Calculated properties

In8Se5S3 (space group P3m1)
functional: PBE+D3(BJ)
heat of formation: -0.51 eV atom⁻¹

W2S3Se (space group P3m1)
functional: MS2
remark: doubtful: it includes the strain energy of another functional's geometry
heat of formation: -0.76 eV atom⁻¹

Nb$_{3}$Si$_{4}$C$_{5}$Ge$_{2}$ (space group Cm)
functional: PBE
remark: doubtful: it includes the strain energy of another functional's geometry
heat of formation: 0.06 eV atom⁻¹

PbGeBr$_{4}$ (space group C2/m)
functional: PBE
heat of formation: -0.73 eV atom⁻¹

ordered GaSb$_{0.5}$As$_{1.5}$ (space group Imm2)
functional: PET-MAD-S 1.6 (machine-learned potential)
heat of formation: -0.09 eV atom⁻¹

K3V2SbO6 (space group C2/m)
functional: PBE+U
heat of formation: -2.00 eV atom⁻¹

GeSb$_{2}$S$_{4}$ (space group R$\bar{3}$m)
functional: r2SCAN+rVV10
heat of formation: -0.13 eV atom⁻¹

Mn4Sn2P (space group I4/mcm)
functional: PBE
heat of formation: -0.09 eV atom⁻¹

SbNbBi$_{2}$F$_{2}$ (space group P$\bar{6}$m2)
functional: PBE+D3(BJ)
heat of formation: -0.72 eV atom⁻¹

hexagonal cesium chromium trichloride (space group P6$_{3}$/mmc), in the ferromagnetic phase
functional: r2SCAN
remark: doubtful: it includes the strain energy of another functional's geometry
heat of formation: -1.77 eV atom⁻¹

K2TaBiO6 (space group Fm-3m)
functional: r2SCAN
heat of formation: -2.07 eV atom⁻¹

BiSb$_{3}$Se$_{2}$Te$_{4}$ (space group R3m)
functional: r2SCAN+rVV10
remark: doubtful: it includes the strain energy of another functional's geometry
heat of formation: -0.21 eV atom⁻¹

tetragonal lead titanate (space group P4mm)
functional: LDA
heat of formation: -2.59 eV atom⁻¹
measured: formation enthalpy -1145.2 kJ/mol, or -2.3738 eV/atom (tetragonal, 298 K)

AlN (aluminum nitride) (space group P6$_{3}$/mmc), initialized in the NiAs-type phase
functional: rSCAN
heat of formation: -1.29 eV atom⁻¹
measured: AlN (hexagonal, P63mc): formation enthalpy -318 kJ/mol (298.15 K)

Pt$_{3}$Pd$_{3}$GeSi$_{2}$ (space group P$\bar{6}$)
functional: MACE-MPA-0 (machine-learned potential)
heat of formation: -0.64 eV atom⁻¹

Ru$_{5}$PdGeSi$_{5}$ (space group P4mm)
functional: PBEsol
heat of formation: -0.44 eV atom⁻¹

Zr$_{3}$S (space group P6$_{3}$22)
functional: PBE
heat of formation: -0.77 eV atom⁻¹

A15 SnTa$_{3}$
functional: PBE
heat of formation: -0.04 eV atom⁻¹

Cu$_{7}$NaO$_{4}$ (space group C2/m)
functional: PBE
heat of formation: -0.50 eV atom⁻¹

Al2PAs (space group Cm)
functional: PBE
heat of formation: -0.56 eV atom⁻¹

ordered Sc$_{0.625}$Al$_{0.375}$N (space group P2/m), Pm-type order, 54% pairs of dissimilar atoms
functional: optB88-vdW
remark: doubtful: it includes the strain energy of another functional's geometry
heat of formation: -1.81 eV atom⁻¹

InScYN$_{3}$ (space group Imm2)
functional: PET-OMat-S (machine-learned potential)
heat of formation: -1.13 eV atom⁻¹

Cu$_{3}$NiAs$_{2}$ (space group P$\bar{4}$m2)
functional: MACE-MPA-0 (machine-learned potential)
heat of formation: -0.05 eV atom⁻¹

VNiOF$_{5}$ (space group P3$_{2}$)
functional: PBE+U
heat of formation: -2.59 eV atom⁻¹

ZrNiSi2 (space group Pmn21)
functional: PBE
heat of formation: -0.64 eV atom⁻¹

AlGa$_{2}$B$_{2}$N$_{5}$ (space group Imm2)
functional: rVV10
heat of formation: -0.73 eV atom⁻¹

HfCrCN (space group R3m)
functional: PBE
remark: not the ground state
heat of formation: -0.88 eV atom⁻¹

GeSi4C (space group P3m1)
functional: r2SCAN
heat of formation: 0.35 eV atom⁻¹

Bi$_{2}$Mn$_{3}$Zr$_{3}$ (space group R32), in the ferromagnetic phase
functional: r2SCAN
remark: doubtful: it includes the strain energy of another functional's geometry
heat of formation: -0.01 eV atom⁻¹

ScTaO$_{4}$ (scandium tantalate) (space group Cmc2$_{1}$)
functional: r2SCAN
remark: doubtful: it includes the strain energy of another functional's geometry
heat of formation: -3.36 eV atom⁻¹

Co$_{3}$Hf$_{3}$Ge$_{2}$Si (space group P$\bar{6}$)
functional: PBEsol
heat of formation: -0.75 eV atom⁻¹

HfSiO4 (space group R-3m)
functional: r2SCAN
heat of formation: -2.70 eV atom⁻¹
measured: HfSiO4 (I41/amd): formation enthalpy -2050 kJ/mol (powder, 298 K, drop solution calorimetry)